Crystal; Space group; Case; Theory; Remark; Result; expt.
monoclinic HgCd2MgTe4; Cm; -; HSE06+D3(BJ); -; theoretical lowest direct bandgap 1.520 eV; -
rhombohedral LaGaO3; R-3c; +2.4% biaxial strain in the (0001) plane, other dimensions held; HSE06@PBE; -; theoretical Eg 4.3 eV; unstrained LaGaO3 (orthorhombic perovskite, Pnma): band gap 4.4 eV
tetragonal GaInAg2S4; I-4; +3.6% shear strain between [001] and [100]; DFT-PBE; -; "mh* (harmonic average over directions) 0.316 mₑ; E_strained − E_unstrained 2.341 meV per atom; stress in shear 0.890 GPa"; -
orthorhombic SnAg3; -; -; DFT (LDA); -; density of states within about 0.2 eV of the Fermi energy 0.270 states/eV per atom; -
L12 PtCu3; -; -; rev-vdW-DF2; -; "density of states within about 0.2 eV of the Fermi energy 0.421 states/eV per atom; GH 57.29 GPa; Young's modulus (Voigt–Reuss–Hill average) 155.2 GPa; C11 219.3 GPa; C12 157.1 GPa; C44 86.15 GPa"; -
B3 aluminum phosphide; -; on the lattice of GaP; DFT-PBEsol; -; "average electronic part of the relative permittivity 8.298; directionally averaged long-wavelength refractive index 2.881; optical birefringence (extraordinary minus ordinary) 0.000"; "unstrained AlP (F-43m): electronic permittivity 7.54; unstrained AlP (zincblende, F-43m): refractive index 3 (at 500 nm)"
2H-ScCuO2; P63/mmc; at 3 GPa; DFT-PBEsol; doubtful; mh* (harmonic average over directions) 1.827 mₑ; -
cubic Sn4Ga3Eu3; I-43d; -; PBE+U; -; a 10.29 Å; -
cubic cobalt(II,III) oxide; Fd-3m; -; HSEsol; -; magnetization M 0.0 μB/atom; -
cubic Cd3Sb2; Pn-3m; -; SevenNet-l3i5 (machine-learned potential); -; ΔHf 0.0 eV atom⁻¹; Cd3Sb2 (phase not stated): formation enthalpy -4 kcal/mol (298 K)
cubic Ni3Ti; Pm-3m; on the lattice of FeNi3; DFT-PBEsol; -; "average nearest-neighbor distance 2.466 Å; mean distance d_avg of the 12 nearest atoms from the Ti site 2.466 Å"; -
monoclinic PtPdGe; Pm; -; PET-OMAD-S (machine-learned potential); -; ΔHf -0.5 eV atom⁻¹; -
CsCl-type GaNi; -; -; DFT (LDA); -; ΔHf -0.4 eV atom⁻¹; formation enthalpy -91 kJ/mol (B2)
anatase-type tin dioxide; -; -2% uniaxial strain along [110]; rigid-ion Morse (force field); -; "E_strained − E_unstrained 3.161 meV per atom; σ_uniaxial (tensile > 0) -3.790 GPa"; -
orthorhombic AlInMgO4; Imma; +2% uniaxial strain along [001]; BLYP; -; "E_strained − E_unstrained 1.997 meV per atom; σ_uniaxial (tensile > 0) 2.697 GPa"; -
RuPt; P4/mmm; +1.6% biaxial strain in the (001) plane; DFT-PBEsol; without LO-TO splitting; highest-frequency Γ mode without LO–TO splitting 205 cm-1; -
CoNiSi4; P4/mmm; -1% uniaxial strain along [001]; DFT-r2SCAN; -; density of states within about 0.2 eV of the Fermi energy 0.175 states/eV per atom; -
orthorhombic GaInSbAs; Pmm2; -; PET-OMat-S (machine-learned potential); -; ΔHf -0.2 eV atom⁻¹; -
tetragonal MgCaNH; I41md; -0.75% biaxial strain in the (100) plane; DFT (LDA); -; volume 13 A^3/atom; -
tetragonal Al5CoW2; P4/mmm; +1.5% uniaxial strain along [100]; DFT-PBE; -; "density of states within about 0.2 eV of the Fermi energy 0.415 states/eV per atom; spin polarization near the Fermi level -54.52 %; largest single-site spin moment (m_max) 1.309 μ_B"; -
GaScN2; P-4m2; -; PW91; -; theoretical lowest direct bandgap 2.830 eV; -
cubic SnTiSr2O6; Fm-3m; +3% uniaxial strain along [110]; DFT-PBEsol; -; volume 13 A^3/atom; -
orthorhombic MoW2O9; Cmmm; +1.12% shear strain between [010] and [100]; DFT-PBE; -; "E_strained − E_unstrained 0.834 meV per atom; stress in shear 1.550 GPa"; -
cubic diamond (carbon); -; -; DFT (LDA); -; volume 6 A^3/atom; volume 5.67 Å³/atom (293 K, diffraction)